Calculated properties

Formula & Symmetry & System & Method & Remark & Net moment [μB/atom] & observed \\
\hline
Ca2VO4 & - & (010) film, about 14 Å thick (on the ordered crystal's own axes), with Pb for the outermost Ca & DFT-PBEsol & - & 0.13 & - \\
monoclinic PuNaKCl$_{6}$ & Cm & - & LDA+U & - & 0.44 & - \\
orthorhombic CrTi$_{2}$CN$_{2}$(001) & Immm & 13.3 Å film & optB88-vdW & - & 0.37 & - \\
tetragonal Al$_{4}$Fe$_{5}$W(110) & P4/mmm & 8.1 Å film & DFT-PBEsol & - & 0.44 & - \\
tetragonal NiPt$_{2}$Fe$_{3}$(101) & P4/mmm & 10.3 Å film & DFT-HSE06 & - & 1.92 & - \\
rock-salt CeSb & - & - & DFT-PBEsol & - & 0.39 & saturation moment per atom = 1 μB (field-aligned paramagnetic phase above the 1/3 plateau, single crystal, SQUID magnetometry) \\
monoclinic BiGdO$_{4}$(001) & P2$_{1}$/c & 11.6 Å film & DFT-PBEsol & - & 1.17 & - \\
Co2B & I4/mcm & (100) surface, 7.4 Å film & DFT-PBEsol & - & 0.68 & - \\
tetragonal CuAgCo$_{2}$(100) & I4/mmm & 8.9 Å film & DFT-r2SCAN & - & 0.95 & - \\
Mg2NiO3 & P-3m1 & (11-20) surface, 4.5 Å film & DFT-r2SCAN & - & 0.22 & - \\
tetragonal UAsS(100) & P4/nmm & 3.8 Å film & DFT-HSE06 & - & 0.67 & - \\
orthorhombic Fe$_{5}$Mn$_{3}$ & Pmm2 & - & rev-vdW-DF2 & - & 0.00 & - \\
hexagonal CoMnGe(10$\bar{1}$0) & P6$_{3}$/mmc & 13.9 Å film & DFT-r2SCAN & - & 1.49 & - \\
monoclinic Gd$_{2}$SCl$_{4}$ & C2/c & - & HISS & - & 2.00 & - \\
monoclinic NiZnMg$_{2}$O$_{4}$ & Pm & - & DFT-HSE06 & - & 0.25 & - \\
orthorhombic Al$_{6}$Zn$_{6}$YGd$_{2}$ & Fmmm & - & DFT-r2SCAN & - & 0.95 & - \\
Gd2O3 & - & (11-20) film, about 7 Å thick, with Sc for the outermost Gd & DFT-HSE06 & - & 1.40 & - \\
Fe6Co2PdPtNi6 & Fmm2 & - & DFT-PBEsol & - & 1.49 & - \\
cubic GaCoRuMn(110) & F$\bar{4}$3m & 6.1 Å film & DFT-r2SCAN & - & 1.29 & - \\
monoclinic Ni$_{3}$PdCo(010) & Cm & 7.6 Å film & DFT-PBEsol & - & 0.86 & - \\
trigonal MnBaP$_{2}$Se$_{8}$(10$\bar{1}$0) & P$\bar{3}$ & 10.5 Å film & r2SCAN+rVV10 & - & 0.25 & - \\
tetragonal Fe$_{4}$RuTi$_{5}$(110) & P4/mmm & 6.3 Å film & DFT-PBEsol & - & 0.16 & - \\
Co3Al4 & R-3m & (10-11) surface, 10.2 Å film & DFT-r2SCAN & - & 0.18 & - \\
monoclinic Ni$_{8}$Fe$_{3}$(001) & C2/m & 8.6 Å film & DFT-PBEsol & - & 1.27 & - \\
full-Heusler GaCo$_{2}$Fe(110) & - & 6.0 Å film & DFT-r2SCAN & - & 1.49 & - \\
cubic RhMnTiGe(110) & F$\bar{4}$3m & 10.5 Å film & DFT-HSE06 & doubtful & 0.30 & - \\
EuI2 & Pbca & (001) surface, 8.1 Å film & HSEsol & - & 2.33 & - \\
monoclinic FeYF$_{6}$(100) & C2/m & 10.5 Å film & DFT-HSE06 & - & 0.62 & - \\
TlNi3O6 & C2/m & (100) surface, 9.4 Å film & DFT (LDA) & - & 0.19 & - \\
monoclinic Rh$_{2}$CrTe$_{4}$(110) & C2/m & 7.5 Å film & DFT-PBEsol & - & 0.46 & - \\
hexagonal Mn$_{3}$BaAs$_{3}$(0001) & P6$_{3}$/m & 6.1 Å film & DFT-PBEsol & - & 0.67 & - \\
cubic VCo & Pm$\bar{3}$m & - & rev-vdW-DF2 & - & 0.92 & - \\